rock-salt ZrN (Fm-3m), +1.5% uniaxial strain along [001] by DFT (PBEsol) (remark: without LO-TO splitting) => ω_max(Γ) 506 cm-1
L12 ZrIr3 (Pm-3m), -0.5% biaxial strain in the (001) plane by DFT (PBE) (remark: without LO-TO splitting) => ω_max(Γ) 204 cm-1
scheelite-type SrWO4 by PBE0@PBE => computed minimum vertical band gap 6.961 eV
lithium lutetium indium oxide Li2LuInO4 (I-4m2) by SevenNet-l3i5 (machine-learned potential) => frequency of the lowest Γ-point optical mode (negative values denote imaginary frequencies) 78.18 cm-1
W2Mo2Se3STe4, sheet by HSE06@PBE => computed minimum vertical band gap 1.743 eV
ordered Mg0.5Zn0.5O (P3m1), at 2.5 GPa by rigid-ion Morse (force field) => cell volume per atom 11.6 Å³/atom
sodium silver oxide NaAgO (F-43m), -2% biaxial strain in the (001) plane by DFT (PBEsol) (remark: without LO-TO splitting) => ω_max(Γ) 265 cm-1
scandium aluminum oxide ScAlO3 (R3c) by DFT (PBE) => cell volume per atom 10.1 Å³/atom [experimental value: ScAlO3 (Pnma): volume 9.30 Å³/atom (283 K, diffraction)]
HfWTi2Si4 (Pm), -0.8% uniaxial strain along [100] by DFT (PBEsol) => near-Fermi-level density of states (DOS, window half-width ≈ 0.2 eV) 0.576 states/eV per atom, elastic strain energy 0.992 meV atom⁻¹, uniaxial stress (+ tensile, − compressive) -2.304 GPa
cubic perovskite BaNbO3, -3% biaxial strain in the (001) plane by DFT (PBE) => cell volume per atom 13.5 Å³/atom [experimental value: unstrained BaNbO3 (Pm-3m): volume 13.18 Å³/atom (diffraction)]
hafnium cobalt nickel silicide HfCoNi2Si4 (Pm) by DFT (PBEsol) => length of lattice vector a 5.252 angstrom, unit cell dimension b 3.658 angstrom, c 5.469 angstrom, ρ 7.549 g/cm3, ⟨dNN⟩ 2.319 angstrom, conventional unit-cell parameter β 102.0 °
AsPN2Cl4 (Cm) by PBE+D3(BJ) => formation energy per atom -0.38 eV/atom
NaLaCu10 intermetallic (P6/mmm), on the lattice of NaLaPd10 by optB88-vdW => near-Fermi-level density of states (DOS, window half-width ≈ 0.4 eV) 0.422 states/eV per atom
gallium sulfide GaS, 2D form, +1.5% biaxial strain in its plane by DFT (PBEsol) => ⟨dNN⟩ 2.347 angstrom, z_max − z_min of the atomic positions 4.538 angstrom, shortest bond length from Ga to its first coordination sphere 2.347 angstrom, longest Ga bond length in the first coordination shell 2.428 angstrom
La2 O2 Se1 (P-3m1), -1% uniaxial strain along [0001] by DFT-LDA (remark: doubtful) => me* 0.88 m0
TaMoS2Se2 (P-6m2) by rev-vdW-DF2 => cell volume per atom 20.0 Å³/atom